DFT results

* Ba3AsBr3 (space group P2/m, #10): r²SCAN+rVV10 bulk modulus B 24 GPa
* Zn2NH2Cl3 (space group C2, #5): r²SCAN+rVV10 bulk modulus B 22 GPa
* PbHfB2O6 (space group R-3, #148): r2SCAN bulk modulus B 116 GPa
* LuYSc2O6 (space group Pmn21): r2SCAN bulk modulus B 180 GPa
* fresnoite (TiBa2Si2O8): r2SCAN bulk modulus B 90 GPa; vs experiment: bulk modulus = 77.6 GPa (fresnoite, 298 K, adiabatic)
* SiO2 (space group P21/c, #14): r²SCAN+rVV10 bulk modulus B 30 GPa; vs experiment: SiO2 (rutile type, P42/mnm): bulk modulus = 313 GPa (single crystal, single-crystal XRD compression)
* AuLuS2 (space group R-3m, #166): r²SCAN+rVV10 bulk modulus B 68 GPa
* Dy5S6 (space group C2/m, #12): r2SCAN bulk modulus B 82 GPa
* Ni2La2I (space group P-1, #2): r2SCAN bulk modulus B 50 GPa
* CsCl-type CoFe: r2SCAN bulk modulus B 201 GPa; vs experiment: bulk modulus = 188 GPa (300 K)
* PrAlO3 (space group Pm-3m): r2SCAN bulk modulus B 218 GPa
* PdPrSb (space group P63mc, #186): r2SCAN bulk modulus B 85 GPa